{"formula": "CdZnTe2", "sg": "No. 156", "case": "-0.5% biaxial strain parallel to (0001)", "xc": "bond-order (force field)", "remark": "without LO-TO splitting", "top zone-centre optical mode [cm^-1]": 227}
{"formula": "bcc Fe", "sg": "No. 229", "xc": "GGA-PBE", "elastic stiffness coefficient c12 [GPa]": 146.2, "elastic stiffness coefficient c44 [GPa]": 100.2, "maximum local spin moment [μ_B]": 2.166, "VRH Poisson's ratio": 0.306, "vL (polycrystal) [km s⁻¹]": 6.091, "polycrystalline shear wave velocity [km s⁻¹]": 3.222, "expt.": "C12 141 GPa (α, bcc, single crystal, 298 K), C44 117.8 GPa (single crystal, 300 K), ordered moment 2.22 μB (bcc, for Fe, polarised neutron diffraction), Poisson's ratio 0.29 (polycrystal, 295 K), longitudinal speed of sound 5900 m/s (298 K), transverse speed of sound 3.24 km/s (α, 298 K)"}